Computed values

| Formula | Space group | System | Method | Remark | Result | measured |
|---|---|---|---|---|---|---|
| BaSi2 | P6/mmm | +0.5% uniaxial strain along [11-20] | MACE-MPA-0 (machine-learned potential) | - | volume per atom 26 A^3/atom | unstrained BaSi2 (P6/mmm): volume 26.87 Å³/atom (diffraction) |
| distrontium cuprate | Immm | - | DFT-LDA | - | N(E) within ~0.2 eV of EF 0.114 states/eV per atom | - |
| HfCuGa2 | P4/mmm | on the lattice of TaCuGa2 | r2SCAN-L | - | N(E) within ~0.2 eV of EF 0.296 states/eV per atom; mean Fermi speed 6.999 10⁵ m/s | - |
| NbRuGe | P-6m2 | - | HSE06 hybrid DFT | - | single-crystal elastic constant C13 96.39 GPa; single-crystal elastic constant C33 424.6 GPa; single-crystal elastic constant C44 72.03 GPa; VRH Poisson's ratio 0.315; vL (polycrystal) 6.142 km/s; polycrystalline transverse sound velocity 3.193 km/s | - |
| MgPt2In | I4/mmm | +3% biaxial strain in the (001) plane | r2SCAN meta-GGA | without LO-TO splitting | top zone-centre optical mode 270 cm-1 | - |
| BeLiVO4 | I-4 | - | DFT-LDA | without LO-TO splitting | top zone-centre optical mode 891 cm-1 | - |
| Ir2NiAu2 | R-3m | on the lattice of Ir2Cu2Ni | DFT-LDA | - | N(E) within ~0.2 eV of EF 0.814 states/eV per atom | - |
| GaAl2B2N5 | R3m | -0.75% biaxial strain in the (0001) plane | HSE06 hybrid DFT | - | theoretical direct band gap 5.038 eV | - |
| HgIn4Sb4S | R3m | - | DFT (PBEsol) | - | formation energy -0.1 eV/atom | - |
| ordered In0.25Ga0.75P0.5Sb0.5 | R3m | - | r2SCAN meta-GGA | - | lowest ω_opt(Γ) (< 0 if imaginary) 31.87 cm-1 | - |
| Sc3Ru2Ir | P4/mmm | - | r2SCAN meta-GGA | doubtful | directionally averaged bare plasma frequency 6.611 eV; ωp (basal plane) 6.627 eV | - |
| Au2AgAl | Cmmm | on the lattice of Au2AgZn | DFT-LDA | - | N(E) within ~0.2 eV of EF 0.298 states/eV per atom; mean Fermi speed 9.252 10⁵ m/s | - |
| Nb4Co3Ir | I4/mmm | -4.5% uniaxial strain along [110], other dimensions held | DFT (PBEsol) | - | lowest ω_opt(Γ) (< 0 if imaginary) 58.80 cm-1 | - |
| CaLa2Zn | P4/mmm | - | r2SCAN meta-GGA | - | N(E) within ~0.2 eV of EF 1.075 states/eV per atom; mean Fermi speed 2.553 10⁵ m/s | - |
| MgHfN2 | I41/amd | +3.6% uniaxial strain along [100] | r2SCAN meta-GGA | - | E_strain 14.89 meV atom⁻¹; σ (uniaxial, tension positive) 11.51 GPa | - |
| Rb4MgP2 | R-3m | on the lattice of Rb4CdP2 | HSEsol | without LO-TO splitting | top zone-centre optical mode 481 cm-1 | - |
| NaZnAs | P-6m2 | - | SCAN | doubtful: it includes the strain energy of another functional's geometry | formation energy -0.5 eV/atom | - |
| GaAlBP3 | Imm2 | on the lattice of GaAlBAs3 | DFT (PBEsol) | without LO-TO splitting | top zone-centre optical mode 577 cm-1 | - |
| Rh2ZnAl | Fm-3m | +2% uniaxial strain along [001] | DFT (PBEsol) | - | volume per atom 13 A^3/atom | - |
| HfSn2 | Cmcm | - | DFT-LDA | - | N(E) within ~0.2 eV of EF 0.361 states/eV per atom | - |
| IrPt2Al2 | P-3m1 | at 10 GPa | sX-LDA | - | N(E) within ~0.2 eV of EF 0.145 states/eV per atom | - |
| Ba4Sn3GeO12 | P1 | - | DFT (PBEsol) | - | directionally averaged hole effective mass (harmonic mean) 4.259 mₑ; Voigt–Reuss–Hill shear modulus 27.42 GPa; Young's modulus (Voigt–Reuss–Hill average) 69.02 GPa; highest phonon frequency at q = 0 for the cell used in the calculation 761.4 cm-1; VRH Poisson's ratio 0.258; vL (polycrystal) 3.945 km/s | - |
| Co3PdGeSi3 | R3 | - | PET-OMat-S (machine-learned potential) | - | Voigt–Reuss–Hill shear modulus 71.70 GPa; Young's modulus (Voigt–Reuss–Hill average) 190.1 GPa; single-crystal elastic constant C11 276.5 GPa; single-crystal elastic constant C12 132.9 GPa; single-crystal elastic constant C13 129.0 GPa; single-crystal elastic constant C33 297.4 GPa | - |
| CuPd2Sn | P4/mmm | - | vdW-DF-cx | - | N(E) within ~0.4 eV of EF 0.397 states/eV per atom | - |